First-principles data

| crystal | symmetry | case | theory | remark | total (electronic + ionic) dielectric constant | measured |
|---|---|---|---|---|---|---|
| barium aluminum tantalate | Fm-3m | constrained to the Sr2AlTaO6 lattice | DFT-PBEsol | - | 18.3 | - |
| sodium lead chloride NaPbCl3 | Pm | - | DFT-r2SCAN | - | 12.7 | - |
| LaO6PtSb | P312 | -1.6% equibiaxial strain in (0001) | DFT-PBEsol | - | 13.6 | - |
| magnesium silver indium selenide Mg2AgInSe4 | I-42m | at 1 GPa | DFT-PBEsol | doubtful | 9.1 | - |
| calcium peroxide | C2/c | +3% strain applied along the [010] axis | r2SCAN+D4 | - | 8.9 | - |
| Ca4N2ClI | R-3m | - | DFT-PBEsol | - | 14.3 | - |
| spinel magnesium orthogermanate | - | - | DFT-PBEsol | - | 8.6 | - |
| copper aluminum sulfide | P63/mmc | -1.2% strain applied along the [11-20] axis | GAM | doubtful: the result may have an error that comes from the set-up or the analysis | 10.8 | unstrained CuAlS2 (I-42d): static permittivity 7.78 (average over crystal directions) |